Calculated properties

ZrAlB4 (space group Pmmm) by LDA => formation energy -0.51 eV per atom
D019 AlMg₃ by MS2 (remark: doubtful: it includes the strain energy of another functional's geometry) => formation energy 0.01 eV per atom
PtWS₂Te₂ (space group #187) by PBE (remark: doubtful: it includes the strain energy of another functional's geometry) => formation energy 0.13 eV per atom
ordered NbS₀.₇₅SeTe₀.₂₅ (space group #156) by r²SCAN+D3(BJ) => formation energy -1.01 eV per atom
HfSiO4 (space group Pmc21) by r2SCAN (remark: doubtful: it includes the strain energy of another functional's geometry) => formation energy -3.28 eV per atom [observed: HfSiO4 (I41/amd): formation enthalpy = -2050 kJ/mol (powder, 298 K, drop solution calorimetry)]
YAl₂ (yttrium dialuminide) (space group #227) by PBE => formation energy -0.55 eV per atom [observed: formation enthalpy = -151 kJ/mol (298 K)]
ZnCd3O4 (space group Pm-3m) by LDA (remark: doubtful: it includes the strain energy of another functional's geometry) => formation energy -1.20 eV per atom
NbTaSe₅ (space group #6) by LDA (remark: doubtful: it includes the strain energy of another functional's geometry) => formation energy -0.38 eV per atom
V₂SrC₂ (space group #99), ferromagnetically ordered by RPBE (remark: doubtful: it includes the strain energy of another functional's geometry) => formation energy -0.15 eV per atom
WMoSe6 (space group Amm2) by rev-vdW-DF2 => formation energy 0.00 eV per atom
AlGaInLuO₆ (space group #8) by PBE => formation energy -2.42 eV per atom
FeVO₄ (iron orthovanadate) (space group #65) by LDA => formation energy -2.23 eV per atom [observed: FeVO4 (P-1): formation enthalpy = -277.72 kcal/mol (298 K)]
TeO2 (space group P42/mnm) by SevenNet-0 (machine-learned potential) => formation energy -0.87 eV per atom [observed: TeO2 (P41212): formation enthalpy = -77.75 kcal/mol (298 K)]
SnCSi₂O₈ (space group #44) by PBE (remark: doubtful: it includes the strain energy of another functional's geometry) => formation energy -1.73 eV per atom
PbGe₃SSe₃ (space group #6) by rev-vdW-DF2 => formation energy -0.34 eV per atom
NbMo₃S₈ (space group #25) by LDA (remark: doubtful: it includes the strain energy of another functional's geometry) => formation energy -1.13 eV per atom
ordered Cd₀.₅Zn₀.₅S (space group #156) by PBEsol => formation energy -0.69 eV per atom
InGa3Sb4 (space group P-43m) by PBE => formation energy -0.14 eV per atom
CoMn₄B₂Si (space group #140) by PBE => formation energy -0.37 eV per atom
LiAg3O2 (space group R-3m) by MACE-MPA-0 (machine-learned potential) => formation energy -0.59 eV per atom
CrVO₄ (chromium(III) vanadate) (space group #65) by PBEsol => formation energy -2.30 eV per atom
Hf₂CsP₂ (space group #139) by PBE => formation energy -0.74 eV per atom
PdFeZr (space group #74) by SCAN (remark: doubtful: it includes the strain energy of another functional's geometry) => formation energy -0.43 eV per atom
Cd₂Mn₉Er (space group #127) by PBE => formation energy 0.16 eV per atom
YInN2 (space group P21/m) by r2SCAN (remark: doubtful: it includes the strain energy of another functional's geometry) => formation energy -0.98 eV per atom
SnCdTiTe4 (space group R3m) by LDA (remark: doubtful: it includes the strain energy of another functional's geometry) => formation energy -0.28 eV per atom
ZnCuS₂ (space group #12) by PBEsol => formation energy -0.32 eV per atom
ordered InAs₀.₂₅Sb₀.₅P₀.₂₅ (space group #6) by PET-OMat-S (machine-learned potential) => formation energy -0.13 eV per atom
Fe2PdNiB4 (space group Pm) by LDA => formation energy -0.32 eV per atom
AlIn₆P₅As₂ (space group #160) by rVV10 => formation energy -0.24 eV per atom
TiWS₃Se (space group #156) by PBE+D3(BJ) => formation energy -1.01 eV per atom
InN (space group F-43m) by PBE+D3 (remark: doubtful: it includes the strain energy of another functional's geometry) => formation energy 0.06 eV per atom [observed: InN (P63mc): formation enthalpy = -4.2 kcal/mol (298 K)]